Computed values

Task: estimate the r²SCAN result for YCu2O4 (I4_1/a) (-1.5% equibiaxial strain in (001)).
Answer: lattice constant a 5.553 Å, lattice constant c 9.655 Å, density 6.246 g/cm³, mean distance to the nearest neighbour 1.936 Å, shortest distance from Cu to its first shell of neighbours 1.868 Å and longest distance from Cu to its first shell of neighbours 1.897 Å

Task: estimate the HSE06 result for zinc orthogermanate (I-42d) (under an applied pressure of 2.5 GPa).
Answer: lattice constant a 7.108 Å, lattice constant c 6.656 Å, density 5.282 g/cm³, mean distance to the nearest neighbour 1.811 Å and mean distance from the Ge site to its 4 nearest neighbours 1.751 Å
As measured, Zn2GeO4 (R-3) at ambient pressure has a density of 4.823 g/cm³.

Q: What does r²SCAN give for W3Co2Al3 (P-62m)?
A: The lattice constant a is 6.958 Å, the lattice constant c is 2.719 Å, the density is 10.93 g/cm³, the mean distance to the nearest neighbour is 2.594 Å, the shortest distance from Co to its first shell of neighbours is 2.552 Å and the longest distance from Co to its first shell of neighbours is 2.719 Å.

Q: What does r²SCAN give for LaMn2SiN (Cmcm)?
A: The lattice constant a is 3.874 Å, the lattice constant b is 11.40 Å, the lattice constant c is 7.270 Å, the density is 6.019 g/cm³, the mean distance to the nearest neighbour is 2.197 Å and the shortest distance from N to its first shell of neighbours is 1.925 Å.

Task: estimate the r²SCAN result for monostrontium ruthenate (P6_3mc) (under an applied pressure of 20 GPa).
Answer: lattice constant a 5.208 Å, lattice constant c 4.854 Å, density 6.895 g/cm³, mean distance to the nearest neighbour 2.088 Å, shortest distance from Ru to its first shell of neighbours 1.960 Å and longest distance from Ru to its first shell of neighbours 1.960 Å
In the lab, SrRuO3 (orthorhombic, Pnma) at ambient pressure shows a density of 6.484 g/cm³.

Task: estimate the r²SCAN result for Co3CuAl4 (P2/m) ([001] axis strained uniaxially by +1.2%).
Answer: lattice constant a 4.065 Å, lattice constant b 2.787 Å, lattice constant c 8.517 Å, density 6.059 g/cm³, mean distance to the nearest neighbour 2.441 Å and shortest distance from Co to its first shell of neighbours 2.406 Å

Q: What does HSE06 give for PbCd4S3Se2 (Imm2)?
A: The lattice constant a is 4.280 Å, the lattice constant b is 4.326 Å, the lattice constant c is 31.03 Å, the density is 5.266 g/cm³ and the mean distance to the nearest neighbour is 2.611 Å.

Task: estimate the r²SCAN+rVV10 result for Sn3Br4I2 (P-3m1) (+1% equibiaxial strain in (0001)).
Answer: lattice constant a 4.429 Å, lattice constant c 19.31 Å, density 4.705 g/cm³, mean distance to the nearest neighbour 3.046 Å, shortest distance from Br to its first shell of neighbours 3.001 Å and longest distance from Br to its first shell of neighbours 3.011 Å

Q: What does r²SCAN give for Ta3WAl12 (Immm)?
A: The lattice constant a is 5.406 Å, the lattice constant b is 8.435 Å, the lattice constant c is 10.82 Å, the density is 7.073 g/cm³, the mean distance to the nearest neighbour is 2.698 Å and the shortest distance from Al to its first shell of neighbours is 2.683 Å.

Task: estimate the r²SCAN result for Pt2Ag5Au5 (Pmmm) ([010] axis strained uniaxially by -2%).
Answer: lattice constant a 4.082 Å, lattice constant b 4.036 Å, lattice constant c 12.33 Å, density 15.65 g/cm³, mean distance to the nearest neighbour 2.853 Å and shortest distance from Au to its first shell of neighbours 2.830 Å

Task: estimate the r²SCAN+D3(BJ) result for PtNb2Se6 (C2/m).
Answer: lattice constant a 12.54 Å, lattice constant b 3.383 Å, lattice constant c 10.42 Å, density 7.176 g/cm³, mean distance to the nearest neighbour 2.525 Å and β of the conventional cell 116.5 °

Q: What does r²SCAN give for ordered Cd0.75Mg0.25S0.5Se0.5 (Cmmm)?
A: The lattice constant a is 7.849 Å, the lattice constant b is 11.03 Å, the lattice constant c is 3.911 Å, the density is 5.726 g/cm³, the mean distance to the nearest neighbour is 2.734 Å and the shortest distance from Mg to its first shell of neighbours is 2.698 Å.

Task: estimate the PBEsol result for KLaHf2O6 (Amm2) (under an applied pressure of 7.5 GPa).
Answer: lattice constant a 8.133 Å, lattice constant b 5.668 Å, lattice constant c 5.669 Å, density 8.019 g/cm³, mean distance to the nearest neighbour 2.164 Å and shortest distance from K to its first shell of neighbours 2.825 Å

Task: estimate the HSE06+D3 result for urea (CH4N2O) (P-42_1m) (under an applied pressure of 1 GPa).
Answer: lattice constant a 5.396 Å, lattice constant c 4.641 Å, density 1.476 g/cm³, mean distance to the nearest neighbour 1.074 Å, shortest distance from O to its first shell of neighbours 1.266 Å and longest distance from O to its first shell of neighbours 1.266 Å
In experiments on CH4N2O (P-421m) at ambient pressure, a = 5.596, c = 4.716 Å (81 K, diffraction).

Q: What does r²SCAN+rVV10 give for SiSb4Te7 (P-3m1) (+1.2% equibiaxial strain in (0001))?
A: The lattice constant a is 4.302 Å, the lattice constant c is 23.77 Å, the density is 6.137 g/cm³, the mean distance to the nearest neighbour is 3.007 Å, the shortest distance from Te to its first shell of neighbours is 2.945 Å and the longest distance from Te to its first shell of neighbours is 3.191 Å.

Task: estimate the HSE06 result for ordered GaSc0.5Al1.5N2P (Cm) (+2% equibiaxial strain in (001)).
Answer: lattice constant a 18.04 Å, lattice constant b 3.529 Å, lattice constant c 5.542 Å, density 3.607 g/cm³, mean distance to the nearest neighbour 2.014 Å and shortest distance from Sc to its first shell of neighbours 2.082 Å

Q: What does r²SCAN give for Hf6PtAl2 (P-62m) ([1-100] axis strained uniaxially by +1.6%)?
A: The lattice constant a is 7.986 Å, the lattice constant c is 3.323 Å, the density is 12.08 g/cm³, the mean distance to the nearest neighbour is 2.825 Å, the shortest distance from Al to its first shell of neighbours is 2.923 Å and the longest distance from Al to its first shell of neighbours is 2.964 Å.
Measurements on unstrained Hf6PtAl2 (P-62m) find a = 7.905, c = 3.344 Å (polycrystal, X-ray powder diffraction).

Task: estimate the HSE06 result for Ge6SSe3Te2 (P3m1).
Answer: lattice constant a 3.988 Å, lattice constant c 21.02 Å, density 5.507 g/cm³, mean distance to the nearest neighbour 2.678 Å and shortest distance from Ge to its first shell of neighbours 2.577 Å

Task: estimate the r²SCAN result for scheelite calcium wolframate.
Answer: lattice constant a 5.258 Å, lattice constant c 11.36 Å, density 6.088 g/cm³ and mean distance to the nearest neighbour 1.906 Å
Experimentally, it has a = 5.24, c = 11.35 Å (scheelite, powder, XRD) and a density of 6.1 g/cm³ (scheelite, single crystal).

Task: estimate the r²SCAN result for NbAu (P4/mmm).
Answer: lattice constant a 2.880 Å, lattice constant c 4.192 Å, density 13.85 g/cm³, mean distance to the nearest neighbour 2.880 Å, shortest distance from Nb to its first shell of neighbours 2.880 Å and longest distance from Nb to its first shell of neighbours 2.922 Å

Task: estimate the r²SCAN result for ordered HfZr0.25Ti0.75O (Cm) (+0.8% equibiaxial strain in (010)).
Answer: lattice constant a 10.18 Å, lattice constant b 6.226 Å, lattice constant c 7.434 Å, density 9.754 g/cm³, mean distance to the nearest neighbour 2.233 Å and shortest distance from O to its first shell of neighbours 2.164 Å

Task: estimate the r²SCAN result for Ru5Pt2Si2Ge2 (P3m1) (under an applied pressure of 15 GPa).
Answer: lattice constant a 4.021 Å, lattice constant c 10.97 Å, density 11.86 g/cm³, mean distance to the nearest neighbour 2.440 Å, shortest distance from Pt to its first shell of neighbours 2.538 Å and longest distance from Pt to its first shell of neighbours 3.026 Å

Task: estimate the HSE06 result for tetragonal strontium tin oxide (under an applied pressure of 3 GPa).
Answer: lattice constant a 5.637 Å, lattice constant c 8.177 Å, density 6.502 g/cm³, mean distance to the nearest neighbour 2.147 Å, shortest distance from Sr to its first shell of neighbours 2.578 Å and longest distance from Sr to its first shell of neighbours 2.818 Å
Experimentally, SrSnO3 (perovskite, Pnma) at ambient pressure has a density of 6.434 g/cm³ (from unit-cell volume).

Q: What does r²SCAN give for BaGa2Se4 (Cccm)?
A: The lattice constant a is 6.301 Å, the lattice constant b is 11.40 Å, the lattice constant c is 11.46 Å, the density is 4.780 g/cm³, the mean distance to the nearest neighbour is 2.553 Å and the shortest distance from Ba to its first shell of neighbours is 3.390 Å.
In the lab, it shows a density of 4.78 g/cm³ (SrAl2Se4 type, directly measured density).

Task: estimate the r²SCAN result for Mg2NiO3 (Immm).
Answer: lattice constant a 2.963 Å, lattice constant b 4.181 Å, lattice constant c 8.850 Å, density 4.703 g/cm³ and mean distance to the nearest neighbour 2.086 Å

Q: What does PBEsol give for EuNiGe3 (I4mm)?
A: The lattice constant a is 4.288 Å, the lattice constant c is 9.711 Å, the density is 7.972 g/cm³ and the mean distance to the nearest neighbour is 2.480 Å.
As measured, it has a = 4.338, c = 9.895 Å (powder X-ray diffraction).

Task: estimate the PBEsol result for TiFe4In (F-43m) (+1.6% equibiaxial strain in (111)) (remark: doubtful).
Answer: lattice constant a 6.790 Å, density 8.196 g/cm³, mean distance to the nearest neighbour 2.511 Å, shortest distance from In to its first shell of neighbours 2.785 Å, longest distance from In to its first shell of neighbours 2.952 Å and strain normal to the (111) plane -1.120 %

Task: estimate the r²SCAN result for LaIrSiP (P4/nmm).
Answer: lattice constant a 4.149 Å, lattice constant c 9.307 Å, density 8.089 g/cm³ and mean distance to the nearest neighbour 2.463 Å

Q: What does r²SCAN give for PdIn5 (P4/mmm) ([110] axis strained uniaxially by -0.75%)?
A: The lattice constant a is 4.604 Å, the lattice constant c is 7.096 Å, the density is 7.511 g/cm³, the mean distance to the nearest neighbour is 2.827 Å, the shortest distance from In to its first shell of neighbours is 2.784 Å and the longest distance from In to its first shell of neighbours is 3.272 Å.

Q: What does r²SCAN give for LaHfSbO6 (P312)?
A: The lattice constant a is 5.383 Å, the lattice constant c is 5.148 Å, the density is 6.878 g/cm³, the mean distance to the nearest neighbour is 2.055 Å, the shortest distance from Sb to its first shell of neighbours is 1.993 Å and the longest distance from Sb to its first shell of neighbours is 1.993 Å.

Task: estimate the PBEsol result for CrPd6Zn (P4/mmm) (ferromagnetic alignment).
Answer: lattice constant a 3.835 Å, lattice constant c 7.672 Å, density 11.12 g/cm³ and mean distance to the nearest neighbour 2.695 Å

Task: estimate the PBEsol result for La3TiSb5 (P6_3/mcm).
Answer: lattice constant a 9.429 Å, lattice constant c 6.226 Å, density 7.436 g/cm³ and mean distance to the nearest neighbour 3.012 Å
As measured, it has a = 9.532 Å (295 K, powder X-ray diffraction).